Computed values

KCrV2O7 (P2/c) | r²SCAN+U | electron density of states mass: 6.5 m_e | effective density of conduction states at 300 K: 4.1e+20 per cm³ | distance to the next conduction band of its spin: 0.04 eV | distance to the conduction bottom of the other spin: 0.03 eV | hole mass: 12 m_e | hole density of states mass: 14 m_e
BiBSe3O9 (P21/c) | r2SCAN meta-GGA | distance to the next valence band: 0.00 eV
Sr6In2NF (Fm-3m) | r²SCAN+rVV10 | mean Bader basin volume (Sr): 22.1 Å³ | mean Bader basin volume (In): 61.5 Å³ | mean Bader basin volume (N): 19.6 Å³ | mean Bader basin volume (F): 15.9 Å³
TiVFe2 (Fm-3m) | r2SCAN meta-GGA | plasma frequency: 5.33 eV | rms Fermi velocity: 4.67 ×10⁵ m/s | resistivity times mean free path: 8.74 ×10⁻¹⁶ Ω m² | spin polarisation of current: 49 %
HfNiGe2 (P4/nmm) | r2SCAN meta-GGA | elastic constant (C11): 223 GPa | elastic constant (C12): 80.9 GPa | elastic constant (C13): 106 GPa | elastic constant (C33): 195 GPa | elastic constant (C44): 96.1 GPa | elastic constant (C66): 82.6 GPa
Ba8Sn2P (C2/m) | r2SCAN meta-GGA | states at the Fermi level: 0.39 per eV per atom
YHg3 (P6_3/mmc) | r2SCAN meta-GGA | plasma frequency: 5.14 eV | rms Fermi velocity: 7.22 ×10⁵ m/s | resistivity times mean free path: 14.0 ×10⁻¹⁶ Ω m² | lowest plasma frequency: 5.05 eV | highest plasma frequency: 5.19 eV | resistivity times mean free path along best axis: 13.8 ×10⁻¹⁶ Ω m²
Rb3Sn4Br12 (Im-3) | r²SCAN+rVV10 | volume: 37.7 Å³ per atom
La2OsO5 (I4/m) | r2SCAN meta-GGA | mean Bader charge (La): 2.20 e | mean Bader charge (Os): 1.75 e | mean Bader charge (O): -1.23 e
Cs2Cu3ZnF12 (R-3m) | r2SCAN meta-GGA | nearest neighbours (Cu–F): 1.88 Å | nearest neighbours (Zn–F): 2.01 Å | nearest neighbours (Cs–F): 3.11 Å
Rb3Sr2PuO6 (C2/m) | r2SCAN meta-GGA | formation energy: -2.55 eV per atom
TiV2Co (Immm) | r²SCAN + spin-orbit coupling | spin magnetisation: 0.13 T
Sr3Fe2O5Br2 (I4/mmm) | r²SCAN+U+rVV10 | hole mass (in the ab plane): 0.69 m_e
NaSnP (P63mc) | GW (G₀W₀@r²SCAN) | computed least direct gap: 2.00 eV | quasiparticle weight at valence top: 0.75 | quasiparticle weight at conduction bottom: 0.78 | computed band gap with spin-orbit coupling: 1.33 eV | computed least direct gap with spin-orbit coupling: 1.99 eV; vs experiment: optical gap = 0.95 eV (from a Tauc plot for an indirect gap, at an unstated temperature, by diffuse reflectance)
Y2Pt3CuGe4 (P-4m2) | r2SCAN meta-GGA | states at the Fermi level per eV per atom of its element (Y 4d): 0.60 | states at the Fermi level per eV per atom of its element (Pt 5d): 0.28 | states at the Fermi level per eV per atom of its element (Cu 3d): 0.15 | states at the Fermi level per eV per atom of its element (Ge 4s): 0.080 | states at the Fermi level per eV per atom of its element (Ge 4p): 0.34
W2RhPt (Cmmm) | r2SCAN meta-GGA | interband ε2 (0.5 eV): 34 | interband ε2 (0.75 eV): 35 | interband ε2 (1 eV): 34 | interband ε2 (1.25 eV): 36 | interband ε2 (1.5 eV): 40 | interband ε2 (2 eV): 35